| Compound | Space group | Theory | Cell volume per atom [Å3/atom] | experiment |
|---|---|---|---|---|
| AgSbF6 | Fm-3m, #225 | SevenNet-0 (machine-learned potential) | 20.9 | AgSbF6 (Ia-3): volume = 14.93 Å³/atom (diffraction) |
| Nb2CSe2 | R-3m, #166 | rVV10 | 17.9 | - |
| BiSc4TeSe2 | I-4m2, #119 | PET-OMat-S (machine-learned potential) | 23.7 | - |
| BeZn3S2Se2 | R3m | DFT (r2SCAN) | 19.8 | - |